DFT results

We ran MS2 on B2 AuMn (Pm-3m) (remark: not the ground state) and found that its volume is 16.2 Å³ per atom.

When Ta3NbO10 (Pm) (+1.6% biaxial strain in the (001) plane) is calculated with LDA, the volume is 13.8 Å³ per atom.

When ordered In0.5Ga0.5P0.75As0.25 (R3m) (-1.5% uniaxial strain along [0001]) is calculated with GFN1-xTB (tight binding), the volume is 24.3 Å³ per atom.

We ran PET-OMAD-S (machine-learned potential) on ordered Ga0.25Al0.75N (Pm) (+2.4% uniaxial strain along [100]) and found that its volume is 10.8 Å³ per atom.

When Be3CS (P3m1) (-2.4% biaxial strain in the (0001) plane) is calculated with PBE+D3(BJ), the volume is 9.6 Å³ per atom.

When Hg2AsCl (R3m) is calculated with LDA, the volume is 27.9 Å³ per atom.

When AlInCO (R3m) (at 20 GPa) is calculated with r²SCAN, the volume is 12.5 Å³ per atom.

When Hg6S3SeTe2 (P3m1) is calculated with PET-OMAD-S (machine-learned potential), the volume is 28.9 Å³ per atom.

When GaAlO3 (Cm) is calculated with vdW-DF2, the volume is 10.9 Å³ per atom.

We ran PBEsol on cubic SrSnO3 (Pm-3m) and found that its volume is 13.4 Å³ per atom. Experiment gives SrSnO3 (Pnma) a volume of 13.13 Å³/atom (diffraction).

We ran r²SCAN on Pt3NiGeSi3 (Pm) (+1% uniaxial strain along [001]) and found that its volume is 14.7 Å³ per atom.

When wurtzite zinc monoxide (-1.5% uniaxial strain along [0001]) is calculated with LDA, the volume is 11.2 Å³ per atom. Experiment gives unstrained ZnO (P63mc) a volume of 11.80 Å³/atom (diffraction).